Sn2TiO4 (P4_2/mbc), Tl atom occupying a Sn lattice site, 1 in 8 / r²SCAN+rVV10 / calculated widest gap near the Fermi level 0.807 eV / calculated gap between filled and empty levels 0.000 eV; vs observed: undoped Sn2TiO4 (P42/mbc): band gap = 1.5 eV (powder, surface photovoltage spectroscopy)
Pb7Se5Te2 (C2/m), Bi atom occupying a Pb lattice site (site 1 of 4), 1 in 21 / HSE / calculated widest gap near the Fermi level 0.521 eV / calculated gap between filled and empty levels 0.000 eV
ilmenite-type MgTiO3, Zn atom occupying a Ti lattice site, 1 in 8 / MVS / calculated widest gap near the Fermi level 3.567 eV / calculated gap between filled and empty levels 0.321 eV; vs observed: undoped MgTiO3 (geikielite, R-3): band gap = 3.7 eV
Pb5SnSSe5 (P1), Bi atom occupying a Pb lattice site (site 4 of 5), 1 in 15 / HSE / calculated widest gap near the Fermi level 0.453 eV / calculated gap between filled and empty levels 0.000 eV
K2CdSnS4 (C2) / mTASK / calculated widest gap near the Fermi level 3.702 eV / calculated gap between filled and empty levels 3.702 eV; vs observed: K2CdSnS4 (monoclinic): band gap = 2.2 eV
BaSrS2O8 (P-3m1), La atom occupying a Sr lattice site, 16.7% La / r²SCAN / calculated widest gap near the Fermi level 4.887 eV / calculated gap between filled and empty levels 0.076 eV
Ruddlesden-Popper Ba2SnO4 (I4/mmm) / TASK / calculated widest gap near the Fermi level 4.236 eV / calculated gap between filled and empty levels 4.236 eV
K2SiP2 (Ibam), Cs atom occupying a K lattice site, 1 in 12 / HSE / calculated widest gap near the Fermi level 1.968 eV / calculated gap between filled and empty levels 1.968 eV
SnGeO4 (C2/m), neutral Ge vacancy, 36-atom cell / HSE / calculated widest gap near the Fermi level 1.789 eV / calculated gap between filled and empty levels 1.789 eV / net spin moment of the cell 4 μB / largest spin moment on one atom 0.870 μB
Zn2CrAl3O8 (R-3m), Mn atom occupying a Cr lattice site, 1 in 4 / r²SCAN (remark: doubtful) / calculated widest gap near the Fermi level 1.048 eV
Cs4HBr3 (Cmmm), Te atom occupying a Br lattice site (site 1 of 2), 5.56% Te / SOGGA / calculated widest gap near the Fermi level 2.838 eV / calculated gap between filled and empty levels 0.000 eV
Cs3PtH5 (P4/mbm) / HSE / calculated widest gap near the Fermi level 3.068 eV / calculated gap between filled and empty levels 3.068 eV
γ-GaSe (R3m), Te atom occupying a Se lattice site (site 2 of 2), 1 in 14 / RS-DDH / calculated widest gap near the Fermi level 1.749 eV / calculated gap between filled and empty levels 1.749 eV; vs observed: undoped GaSe (R3m): band gap = 2.1 eV (Photoluminescence)
GaAl2BAs4 (Pmm2), neutral antisite B on the Ga sublattice, 64-atom cell / B3PW91 / calculated widest gap near the Fermi level 1.817 eV / calculated gap between filled and empty levels 1.817 eV
double perovskite Cs2NaLaCl6, neutral native Cl interstitial, 30-atom cell / HSE (remark: doubtful: the cell's symmetry or starting geometry may have kept it from a lower structure) / calculated widest gap near the Fermi level 4.339 eV / calculated gap between filled and empty levels 0.000 eV / largest spin moment on one atom 0.422 μB
cubic GaP, Bi atom occupying a P lattice site, 1 in 16 / MS-B86bl / calculated widest gap near the Fermi level 1.412 eV / calculated gap between filled and empty levels 1.412 eV; vs observed: undoped GaP (F-43m): band gap = 2.24 eV (300 K)
ZnTa2O6 (P42/mnm), C substituting for O (site 1 of 2), 4.17% C / HSE / calculated widest gap near the Fermi level 2.072 eV / calculated gap between filled and empty levels 2.072 eV / net spin moment of the cell 2 μB; vs observed: undoped ZnTa2O6 (Pbcn): band gap = 4.36 eV
GeGa4Se7 (Pc), As atom occupying a Se lattice site (site 2 of 7), 1 in 28 / HSE06+SOC / calculated widest gap near the Fermi level 1.401 eV / calculated gap between filled and empty levels 0.935 eV / net spin moment of the cell 0.984 μB / largest spin moment on one atom 0.334 μB / largest orbital moment on one atom, in size 0.002 μB
CsNaPb2Br6 (R3), neutral native Na interstitial, 30-atom cell / GGA-PBEsol (remark: doubtful: the moment doesn't fit the electron count, so bands are partly filled on this k-mesh) / calculated widest gap near the Fermi level 2.434 eV / calculated gap between filled and empty levels 0.000 eV
Ba2V3O9 (P2_1), Nb atom occupying a vanadium lattice site (site 3 of 3), 1 in 6 / r²SCAN+D3(BJ) (remark: doubtful) / calculated widest gap near the Fermi level 2.133 eV
2H-AgAlO2, Co atom occupying an Al lattice site, 1 in 8 / HSE / calculated widest gap near the Fermi level 2.792 eV / calculated gap between filled and empty levels 2.792 eV; vs observed: undoped AgAlO2 (Pna21): band gap = 2.95 eV (powder)
SrCaHgP2 (Cmc21), Na substituting for Sr, 1 in 6 / HSE / calculated widest gap near the Fermi level 1.139 eV / calculated gap between filled and empty levels 0.000 eV
orthorhombic CaTiO3 (Pnma), Pb atom occupying a Ti lattice site, 1 in 8 / HSE / calculated widest gap near the Fermi level 3.950 eV / calculated gap between filled and empty levels 3.950 eV; vs observed: undoped CaTiO3 (Pnma): band gap = 3.4 eV
2H-CuAlO2 (P63/mmc), Ta substituting for Cu, 12.5% Ta / r²SCAN0 / calculated widest gap near the Fermi level 0.950 eV / calculated gap between filled and empty levels 0.950 eV / net spin moment of the cell 1.997 μB / largest spin moment on one atom 1.128 μB
GeS2 (Pc) / DD-r²SCANH / calculated widest gap near the Fermi level 4.278 eV / calculated gap between filled and empty levels 4.278 eV; vs observed: GeS2 (amorphous): optical gap = 3.15 eV
Ga3Al2P2Sb3 (Cm) / B1WC / calculated widest gap near the Fermi level 1.317 eV / calculated gap between filled and empty levels 1.317 eV
InGa5P5As (Cm), neutral P vacancy (site 1 of 5), 36-atom cell / HSE / calculated widest gap near the Fermi level 0.484 eV / calculated gap between filled and empty levels 0.000 eV
LiCaMgSiN3 (C2/m) / r²SCANh / calculated widest gap near the Fermi level 4.204 eV / calculated gap between filled and empty levels 4.204 eV; vs observed: LiCaMgSiN3 (C2/m): band gap = 4.6 eV (powder, doped, UV/vis reflectance edge)
chalcopyrite MgSiP2 (I-42d), Sr atom occupying a Mg lattice site, 1 in 10 / LDA / calculated widest gap near the Fermi level 1.241 eV / calculated gap between filled and empty levels 1.241 eV; vs observed: undoped MgSiP2 (chalcopyrite, I-42d): band gap = 2.34 eV (UV-vis-NIR transmittance)
BaO (P42/mnm), Y substituting for Ba, 1 in 16 / GGA-PBEsol / calculated widest gap near the Fermi level 1.478 eV / calculated gap between filled and empty levels 0.000 eV; vs observed: undoped BaO (Fm-3m): band gap = 3.95 eV
Li5AlS4 (P2_1/m), neutral antisite Al on the S sublattice (site 2 of 3), 40-atom cell / HSE / calculated widest gap near the Fermi level 1.649 eV / calculated gap between filled and empty levels 1.337 eV / net spin moment of the cell 1 μB / largest spin moment on one atom 0.225 μB
stishovite (SiO2), vanadium atom occupying a Si lattice site, 1 in 16 / r²SCAN+D3(BJ) / calculated widest gap near the Fermi level 1.344 eV / calculated gap between filled and empty levels 1.344 eV; vs observed: undoped SiO2 (P42/mnm): optical gap = 8.75 eV (single crystal, 290 K, optical absorption threshold)